DFT results

- triclinic C18H15Cl6NO5 (space group P1, #1): r²SCAN+rVV10 V/N 11.3 Å3/atom [experimental value: volume = 11.86 Å³/atom (298 K, diffraction)]
- monoclinic SrZn2Cl6 (space group C2/c, #15): r²SCAN + spin-orbit coupling valence-band spin splitting Δ_v 0.00 meV, valence-band spin-splitting constant 0.00 eV Å, spin splitting of the conduction band 0.00 meV, spin-splitting parameter α of the conduction band 0.00 eV Å
- orthorhombic YNi5As2 (space group Immm, #71): DFT (r2SCAN) Y 4d electron count per atom (filled states) 2.2, band center ε_4d − E_F of occupied Y states -3.00 eV, Ni 3d electron count per atom (filled states) 8.8, band center ε_3d − E_F of occupied Ni states -2.09 eV, As 4s electron count per atom (filled states) 1.6, band center ε_4s − E_F of occupied As states -12.68 eV
- Rb2WClF6 (space group P1): r²SCAN+U heat of formation -2.77 eV per atom
- orthorhombic Nb6ZnSn (space group Cmmm, #65): DFT (r2SCAN) zz component of the Zn electric-field-gradient tensor in its principal axis system 2.79 ×10²¹ V/m², η_Q(Zn) 0.70, absolute value of eQV_zz/h at the zinc nucleus 8.23 MHz, frequency of the uppermost Zn NQR line 2.29 MHz, zz component of the Sn electric-field-gradient tensor in its principal axis system -4.04 ×10²¹ V/m², η_Q(Sn) 0.42
- MgMn4Pd5 (space group Pmmm): DFT (r2SCAN) avg. Bader charge (Mg) 1.58 e, avg. Bader charge (Mn) 0.77 e, avg. Bader charge (Pd) -0.93 e
- tetragonal HfZr2P2 (space group P4/mbm, #127): DFT (r2SCAN) free-carrier plasma energy without interband screening 2.88 eV, minimum Drude plasma frequency over polarization directions 2.82 eV, lowest plasmon frequency 19.11 eV, plasmonic figure of merit −ε′/ε″ at 633 nm 0.05, opaque-surface solar absorptance α_sol 44 %, visible light transmittance of a 10 nm film 30 %
- monoclinic La5Ir2O12 (space group C2/m, #12): DFT (r2SCAN) magnetic moment per atom 0.00 μB/atom